Calculated properties

## orthorhombic CuPt in Pmmn, orthorhombic
RPBE results
formation energy: -0.10 eV/atom

## AlIn in P4/mmm
DFT (LDA) results
remark: without LO-TO splitting
highest zone-center phonon frequency: 212 cm-1

## Ga3AlIn2N6 in P31m, -3% uniaxial strain along [1-100]
PET-OMat-S+D3(BJ) (machine-learned potential) results
energy relative to the unstrained cell: 8.591 meV/atom
uniaxial stress, positive in tension: -7.367 GPa

## monoclinic ordered MoReS₂.₅Se₁.₅ in Pm, monoclinic
PBE+D3(BJ) results
lattice constant a: 5.523 Å
lattice constant b: 3.152 Å
lattice constant c: 12.33 Å
density: 7.440 g/cm³
mean distance to the nearest neighbour: 2.423 Å
β of the conventional cell: 90.35 °

## hexagonal ruthenium arsenide in P6₃mc, hexagonal
DFT-PBEsol results
calculated band gap: 0.00 eV

## cubic TiPbLiH₆ in F4̄3m, cubic, +2% biaxial strain parallel to (001)
AM05 results
net magnetic moment: 0.05 μB/atom

## monoclinic HfTi₂O₅ in Cm, monoclinic
MACE-MPA-0 (machine-learned potential) results
bulk modulus: 105 GPa

## tetragonal SnSi₂Ge₃ in I4̄m2, tetragonal
DFT-PBEsol results
volume: 23.5 Å³/atom

## rutile vanadium dioxide in P4₂/mnm, tetragonal
DFT (LDA) results
net magnetic moment: 0.32 μB/atom

## SnGeSiN4 in Pm, -1.5% biaxial strain in the (100) plane
DFT-PBE results
volume: 12.9 Å³/atom

## orthorhombic VNBr in Cmmm, orthorhombic, P = 6 GPa
PET-OMat-S (machine-learned potential) results
volume: 14.4 Å³/atom

## Al₆Se₅S, 2D sheet
DFT-r2SCAN results
ionization energy: 6.08 eV

## Au₂Se₂Te, 2D sheet
DFT-PBEsol results
remark: doubtful
density of states within about 0.2 eV of the Fermi level: 0.544 states/eV per atom

## Al6N5P in P3m1
PET-OMat-S (machine-learned potential) results
bulk modulus: 153 GPa

## Sc2GaAlO6 in P-6m2, -1.2% uniaxial strain along [11-20]
DFT-PBEsol results
energy relative to the unstrained cell: 1.175 meV/atom
uniaxial stress, positive in tension: -2.768 GPa

## monoclinic ordered GeS₀.₂₅Se₀.₇₅ in Pm, monoclinic
SCAN results
remark: doubtful: it includes the strain energy of another functional's geometry
formation energy: -0.20 eV/atom

## In3PAs2 in Imm2
PET-OMAD-S (machine-learned potential) results
lowest optical phonon at the zone centre (negative if imaginary): 52.31 cm⁻¹

## ordered TiSe₁.₅S₀.₅, 2D sheet
DFT-PBE results
electron affinity: 5.66 eV

## tetragonal Nb₄KO₅F in P4/mmm, tetragonal
DFT-r2SCAN results
density of states within about 0.4 eV of the Fermi level: 0.202 states/eV per atom

## PbCaHf2O6 in P4/mmm
DFT-PBEsol results
remark: without LO-TO splitting
highest zone-center phonon frequency: 855 cm-1

## Sr in Im-3m
LAK results
volume: 56.3 Å³/atom
measured: Sr (Fm-3m): volume 56.32 Å³/atom (diffraction)

## Al3As2Sb in Cm
PET-OMAD-S (machine-learned potential) results
lowest optical phonon at the zone centre (negative if imaginary): 47.00 cm⁻¹

## D03 SnNi₃
DFT-PBEsol results
density: 9.799 g/cm³
mean distance to the nearest neighbour: 2.532 Å
lattice constant a: 5.846 Å
mean distance from the Ni site to its 8 nearest neighbours: 2.532 Å
measured: a = 5.98 Å (Fe3Al type (D0_3))

## Hg4SeTe3 in I-42m
SCAN results
remark: doubtful: it includes the strain energy of another functional's geometry
formation energy: -0.17 eV/atom

## orthorhombic zinc aluminum selenide in Ama2, orthorhombic
DFT-PBE results
volume: 24.9 Å³/atom
measured: ZnAl2Se4 (I-4): volume 23.58 Å³/atom (diffraction)

## monoclinic dicalcium silicate in P2₁/c, monoclinic
DFT-PBEsol results
shortest distance from Ca to its first shell of neighbours: 2.283 Å
longest distance from Ca to its first shell of neighbours: 2.583 Å

## monoclinic Si₂GeN₄ in P2₁/m, monoclinic, -2% axial strain in the [010] direction
DFT-PBE results
remark: doubtful
hole mass (harmonic mean over directions): 1.165 m_e

## orthorhombic ordered BaFe₂S₁.₅Se₁.₅ in Amm2, orthorhombic, strained +3% in shear between [010] and [001]
DFT-PBEsol results
remark: doubtful
mean distance to the nearest neighbour: 2.360 Å
shortest distance from S to its first shell of neighbours: 2.141 Å
longest distance from S to its first shell of neighbours: 2.154 Å

## trigonal Nb₃CO₂ in P3̄m1, trigonal
DFT-PBEsol results
formation energy: -1.35 eV/atom

## rhombohedral silver thioarsenite in R3c, rhombohedral, +1.5% axial strain in the [0001] direction
HSE06@PBE results
calculated smallest direct gap: 2.307 eV
measured: unstrained Ag3AsS3 (R3c): smallest direct gap 2.17 eV (optical absorption)

## PbHgSSe in R3m
WC results
hole mass (harmonic mean over directions): 0.528 m_e

## tetragonal ZrBaO₂Se in P4/mmm, tetragonal, P = 10 GPa
DFT-r2SCAN results
calculated band gap: 2.00 eV